orthorhombic PtWSi (Cmcm, No. 63) by DFT (r2SCAN) => density of states within about 0.2 eV of the Fermi energy 0.606 states/eV per atom
tetragonal Pb<sub>4</sub>HgRh (I422, No. 97), +1.5% uniaxial strain along [100], other dimensions held by DFT-PBEsol => density of states within about 0.2 eV of the Fermi energy 0.588 states/eV per atom
monoclinic Ni<sub>2</sub>PdFe<sub>3</sub> (C2/m, No. 12), -1% biaxial strain in the (001) plane by WC => density of states within about 0.2 eV of the Fermi energy 0.799 states/eV per atom, electron spin polarization in an energy window around E<sub>F</sub> -59.69 %, largest local spin magnetic moment μ<sub>spin</sub> 2.770 μB
rhombohedral BiAgO<sub>2</sub> (R-3m, No. 166), on the lattice of NaBiO2 by DFT (LDA) => density of states within about 0.2 eV of the Fermi energy 0.064 states/eV per atom
hexagonal RhRu<sub>3</sub> (P-6m2, No. 187) by DFT (r2SCAN) => density of states within about 0.2 eV of the Fermi energy 0.829 states/eV per atom, average band velocity magnitude at E<sub>F</sub> 5.573 10⁵ m/s, G<sub>VRH</sub> 177.4 GPa, polycrystalline Young's modulus (Hill) 449.6 GPa, stiffness matrix element C11 577.9 GPa, stiffness matrix element C12 198.2 GPa
hexagonal Au<sub>2</sub>Si (P6<sub>3</sub>/mmc, No. 194) by DFT-PBEsol => density of states within about 0.2 eV of the Fermi energy 0.285 states/eV per atom
mäkinenite (nickel selenide) by DFT (LDA) => density of states within about 0.2 eV of the Fermi energy 0.512 states/eV per atom
cubic tetrairon nitride (Fe<sub>4</sub>N) (Pm-3m, No. 221) by DFT (r2SCAN) => density of states within about 0.2 eV of the Fermi energy 0.564 states/eV per atom, electron spin polarization in an energy window around E<sub>F</sub> -69.27 %, largest local spin magnetic moment μ<sub>spin</sub> 3.056 μB; vs experimental value: ordered moment = 3 μB (for Fe, corner site)
tetragonal Cu<sub>2</sub>Ir (I4/mmm, No. 139) by DFT-PBEsol => density of states within about 0.2 eV of the Fermi energy 0.871 states/eV per atom, average band velocity magnitude at E<sub>F</sub> 3.785 10⁵ m/s, G<sub>VRH</sub> 78.27 GPa, polycrystalline Young's modulus (Hill) 210.2 GPa, stiffness matrix element C11 346.2 GPa, stiffness matrix element C12 173.9 GPa
Fe3PdPtNi (P4mm) by optB88-vdW (remark: not the ground state) => density of states within about 0.2 eV of the Fermi energy 1.024 states/eV per atom, electron spin polarization in an energy window around E<sub>F</sub> -71.54 %, largest local spin magnetic moment μ<sub>spin</sub> 3.041 μB
rhombohedral manganese metastannate (MnSnO<sub>3</sub>) (R3c, No. 161), -4.5% biaxial strain in the (0001) plane by DFT-PBEsol (remark: doubtful) => density of states within about 0.2 eV of the Fermi energy 0.132 states/eV per atom
marcasite-type nickel diantimonide by revPBE => density of states within about 0.2 eV of the Fermi energy 0.453 states/eV per atom
triclinic HgK (P-1, No. 2) by DFT-PBEsol => density of states within about 0.2 eV of the Fermi energy 0.456 states/eV per atom
tetragonal Bi<sub>2</sub>PbMg (P4/mmm, No. 123), +2.4% biaxial strain in the (001) plane by PW91 => density of states within about 0.2 eV of the Fermi energy 0.486 states/eV per atom
rhombohedral PbCdO<sub>3</sub> (R32, No. 155), on the lattice of CdSnO3 by DFT-PBEsol (remark: doubtful) => density of states within about 0.2 eV of the Fermi energy 0.050 states/eV per atom
tetragonal InCuFeCr (P4mm, No. 99), at 2 GPa by DFT-PBEsol (remark: not the ground state) => density of states within about 0.2 eV of the Fermi energy 0.922 states/eV per atom, average band velocity magnitude at E<sub>F</sub> 1.914 10⁵ m/s, electron spin polarization in an energy window around E<sub>F</sub> -22.61 %, largest local spin magnetic moment μ<sub>spin</sub> 2.653 μB
tetragonal NbTaCN (P4/mmm, No. 123), +3% uniaxial strain along [001] by DFT-PBEsol => density of states within about 0.2 eV of the Fermi energy 0.397 states/eV per atom, average band velocity magnitude at E<sub>F</sub> 8.128 10⁵ m/s
hexagonal tungsten phosphide (WP) (P-6m2, No. 187), -3% biaxial strain in the (0001) plane by DFT-PBEsol => density of states within about 0.2 eV of the Fermi energy 0.341 states/eV per atom, average band velocity magnitude at E<sub>F</sub> 7.566 10⁵ m/s, strain energy 35.01 meV/atom, average in-plane normal stress (+ tensile, − compressive) -13.35 GPa
cubic GaAuLi<sub>2</sub> (F-43m, No. 216) by DFT (r2SCAN) => density of states within about 0.2 eV of the Fermi energy 0.282 states/eV per atom, average band velocity magnitude at E<sub>F</sub> 10.87 10⁵ m/s
BiRuAl2O6 (R3) by SCAN => density of states within about 0.2 eV of the Fermi energy 0.592 states/eV per atom, largest local spin magnetic moment μ<sub>spin</sub> 0.000 μB
cubic AsTe (Fm-3m, No. 225), +1% biaxial strain in the (001) plane, other dimensions held by revTPSS => density of states within about 0.2 eV of the Fermi energy 0.540 states/eV per atom, average band velocity magnitude at E<sub>F</sub> 14.88 10⁵ m/s, strain energy 2.566 meV/atom, average in-plane normal stress (+ tensile, − compressive) 1.604 GPa
TiTaNbN3 (Imm2), +2.4% biaxial strain in the (010) plane by DFT-PBEsol => density of states within about 0.2 eV of the Fermi energy 0.427 states/eV per atom, strain energy 24.83 meV/atom, average in-plane normal stress (+ tensile, − compressive) 15.10 GPa
rhombohedral IrTiO<sub>3</sub> (R3c, No. 161), at 5 GPa by PBE+U => density of states within about 0.2 eV of the Fermi energy 0.518 states/eV per atom, electron spin polarization in an energy window around E<sub>F</sub> 87.84 %, largest local spin magnetic moment μ<sub>spin</sub> 0.620 μB
trigonal Mo<sub>2</sub>S<sub>3</sub>Se (P3m1, No. 156) by DFT (LDA) => density of states within about 0.2 eV of the Fermi energy 0.373 states/eV per atom
orthorhombic Ti<sub>2</sub>NbZrSi<sub>4</sub> (Pmm2, No. 25) by DFT (r2SCAN) => density of states within about 0.2 eV of the Fermi energy 0.537 states/eV per atom
rhombohedral GaBAsSb (R3m, No. 160) by rev-vdW-DF2 => density of states within about 0.2 eV of the Fermi energy 0.384 states/eV per atom
cubic tin telluride (SnTe) (Fm-3m, No. 225), on the lattice of GeTe by DFT (r2SCAN) (remark: doubtful) => density of states within about 0.2 eV of the Fermi energy 0.089 states/eV per atom
rhombohedral Cd<sub>2</sub>SSe (R-3m, No. 166) by DFT-PBE (remark: doubtful) => density of states within about 0.2 eV of the Fermi energy 0.108 states/eV per atom
monoclinic NiPdPt<sub>2</sub>Si<sub>4</sub> (Pm, No. 6) by DFT (r2SCAN) => density of states within about 0.2 eV of the Fermi energy 0.242 states/eV per atom
trigonal MoW<sub>4</sub>CAs<sub>4</sub> (P3m1, No. 156) by revPBE => density of states within about 0.2 eV of the Fermi energy 0.474 states/eV per atom
face-centered cubic cobalt by DFT (r2SCAN) => density of states within about 0.2 eV of the Fermi energy 0.650 states/eV per atom, average band velocity magnitude at E<sub>F</sub> 5.526 10⁵ m/s, electron spin polarization in an energy window around E<sub>F</sub> -61.52 %, largest local spin magnetic moment μ<sub>spin</sub> 1.990 μB; vs experimental value: Co (cubic close-packed (fcc), nanocrystalline, Fm-3m): ordered moment = 1.8 μB (film, 21.6 nm, for Co, 300 K, SQUID magnetometry)
cubic Zr<sub>4</sub>C<sub>3</sub>N (Pm-3m, No. 221), on the lattice of Ti4C3N by r2SCAN+rVV10 => density of states within about 0.2 eV of the Fermi energy 0.164 states/eV per atom